Computed values

Task: estimate the r2SCAN result for the cesium scandium iridium germanide CsScIr5Ge2 (space group P4/mmm, #123).
Answer: formation energy -0.32 eV/atom

Task: estimate the an optimally tuned hybrid with spin-orbit coupling result for Hg2AgYCaSrO6 (space group P21/m, #11).
Answer: calculated band gap 3.65 eV

Q: What does the study of a defect in HSE06 (with r²SCAN's lattice and size correction) give for substitutional fluorine on the oxygen site (FO) in bismuth triborate (BiB3O6) (space group Pca21, #29)?
A: The dopant donor level below the conduction-band bottom, by HSE06 is 0.80 eV, the defect's acceptor level by HSE06, above the valence-band top is 4.87 eV and the defect's deepest level by HSE06, from the nearer band edge is 0.80 eV.

Q: What does r²SCAN, against HSE06's band edges give for a fluorine interstitial defect (F_i) in NbAlBaRaO6 (space group F-43m, #216)?
A: The defect's donor level, below the conduction-band bottom is 1.76 eV, the defect's acceptor level, above the valence-band top is 2.74 eV and the defect's deepest level, from the nearer band edge is 1.76 eV.

Task: estimate the r²SCAN+rVV10 result for ScBi2O4I (space group P4/mmm, #123).
Answer: bulk modulus 83 GPa

Task: estimate the BEEF-vdW, on RPBE's structures result for the (001) surface of HfSiAs (space group I4/mmm).
Answer: adsorption energy of H by BEEF-vdW -0.37 eV

Task: estimate the HSE06 result for Ti6Zr4Cs8Ge6O35Te (space group P1, #1).
Answer: calculated band gap 3.38 eV

Q: What does r2SCAN give for the iron cobalt arsenide Fe4CoAs4 (space group I4/m, #87)?
A: The mean surface energy of the equilibrium shape is 0.56 J/m², the flatness of the equilibrium shape is 1 and the elongation of the equilibrium shape is 2.35.

Q: What does r²SCAN+rVV10 give for RbKNaBiTe3 (space group P213)?
A: The density is 4.66 g/cm³, the energy above competing phases is 34 meV/atom and the cohesive energy is 2.75 eV/atom.

Task: estimate the r2SCAN result for Nb2Zr2KGe2O (space group P4/nmm, #129).
Answer: density 6.23 g/cm³, cohesive energy 5.59 eV/atom and states at Fermi level 0.352 per eV per atom

Q: What does r2SCAN give for the uranium zirconium carbide UZr2C3 (space group C2/m, #12)?
A: The shear modulus is 133 GPa and the Young's modulus is 334 GPa.

Task: estimate the r²SCAN+rVV10 result for a neutral bismuth vacancy (VBi) in SrSn2Bi intermetallic (space group R-3m, #166) (bismuth-rich environment).
Answer: formation energy 0.42 eV

Task: estimate the r2SCAN result for the (001) surface of Mg2Ti7O2N7 (space group I4/mmm).
Answer: adsorption energy of whole H2 in r2SCAN -0.10 eV

Task: estimate the r2SCAN result for the scandium tantalum nitride Sc4TaN5 (space group Immm, #71).
Answer: volume 11.1 Å³/atom

Task: estimate the r2SCAN result for the (11-20) face of titanium ruthenium iridium germanide Ti2RuIr2Ge2 (space group R3m, #160).
Answer: surface energy 2.09 J/m2

Q: What does r2SCAN give for the bismuth hafnium zirconium oxide BiHf8Zr7O32 (space group Cm, #8)?
A: The magnetic moment is 0.00 μB/atom.

Task: estimate the r2SCAN result for ZnGa3ON3 (space group P1).
Answer: bulk modulus 180 GPa

Q: What does r2SCAN give for the (213) face of sodium iridium oxide Na2Ir2O7 (space group I41md, #109)?
A: The surface energy is 1.03 J/m2.

Q: What does HSEsol give for Mg8Cu3SbO12 (space group P-31m, #162)?
A: The formation energy is -2.22 eV/atom.

Task: estimate the r2SCAN result for the (110) surface of Ca3GaO (space group Pm-3m).
Answer: work function 2.38 eV

Experimentally, Fe17Y2 (R-3m) has a saturation moment per atom of 1.737 μB (10 K, neutron powder diffraction).
Task: estimate the r2SCAN result for rhombohedral Fe17Y2 (space group R-3m, #166).
Answer: magnetic moment 2.26 μB/atom

Task: estimate the HSE06 result for GaRbGe4Se10 (space group I-4, #82).
Answer: calculated least direct gap 2.91 eV and calculated band gap with spin-orbit coupling 2.72 eV

Task: estimate the r²SCAN+rVV10 result for InRb2I3F2 (space group P4/mmm, #123).
Answer: density 4.53 g/cm³, energy above competing phases 54 meV/atom and cohesive energy 3.16 eV/atom

When CuWO4 (P-1) is measured, the bulk modulus is 139 GPa (triclinic cuproscheelite, high-pressure powder x-ray diffraction).
Task: estimate the r²SCAN+U result for triclinic copper tungstate (space group P-1, #2).
Answer: bulk modulus 119 GPa

Task: estimate the r2SCAN result for a GaGeVO5(010) slab (space group Pnma, #62).
Answer: surface energy 0.81 J/m2

Q: What does r2SCAN give for the thallium bismuth indium sulfide TlBi2In3S9 (space group P21/m, #11)?
A: The formation energy is -0.56 eV/atom.

Q: What does the study of doping limits (r²SCAN+rVV10, against HSE06's band edges) give for SrSmInSeS3 (space group Pnma)?
A: The p-type doping limit above the valence-band top is 1.13 eV, the n-type doping limit below the conduction-band bottom is 0.69 eV and the lower doping limit is 0.69 eV.

Task: estimate the r2SCAN result for the lanthanum bismuth tungsten oxide LaBiW2O9 (space group C2/c, #15).
Answer: density 6.41 g/cm³, energy above competing phases 36 meV/atom and cohesive energy 6.15 eV/atom

Task: estimate the HSE06 result for the scandium hafnium tantalum oxide ScHf4TaO12 (space group Cmm2, #35).
Answer: formation energy -3.50 eV/atom

Q: What does r²SCAN+rVV10 give for Ti2PTe2 (space group P-3c1)?
A: The formation energy is -1.03 eV/atom.

Q: What does r²SCAN+U with 2 eV on V give for gamma′-vanadium pentoxide (space group Pnma, #62) (element: O, u: V 2)?
A: The energy of a vacancy of O in a face is 0.97 eV.

Q: What does r2SCAN give for the barium calcium oxide Ba4CaO4 (space group I4/m, #87)?
A: The density is 5.31 g/cm³, the energy above competing phases is 159 meV/atom, the cohesive energy is 4.80 eV/atom and the states at Fermi level is 0.34 per eV per atom.